First-principles data

Crystal & Symmetry & System & Functional & Result & measured \\
\hline
TiBi$_2$LaO$_6$ & R3 & - & PET-OMat-S (machine-learned potential) & single-crystal elastic constant C44 24.63 GPa; ν$_H$ 0.368; longitudinal sound velocity v$_l$ (polycrystalline) 3.992 km s⁻¹; transverse sound velocity v$_t$ of the polycrystalline aggregate 1.826 km s⁻¹; elastic Debye temperature θ$_D$ 247.5 K & - \\
Al$_5$CuAg$_4$ & P-6m2 & 4.5 GPa & DFT (PBEsol) & ΔV/V -3.661 % & - \\
V$_2$TiNa$_6$F$_{18}$ & P-3m1 & - & r2SCAN meta-GGA & highest spin magnetic moment among all atomic sites 0.970 μ_B & - \\
K2SnBr6 & P21/c & - & r2SCAN meta-GGA & cell parameter a 7.456 Å; b-axis length 7.698 Å; cell parameter along the c axis 12.86 Å; ρ 3.711 g/cm3; avg. NN distance r$_{NN}$ 2.787 Å; lattice parameter β (conventional cell) 124.9 degrees & a = 7.435, b = 7.437 Å (single crystal, single-crystal X-ray diffraction, on the paper's own axes); K2SnBr6 (phase not stated): density 3.783 g/cm³ \\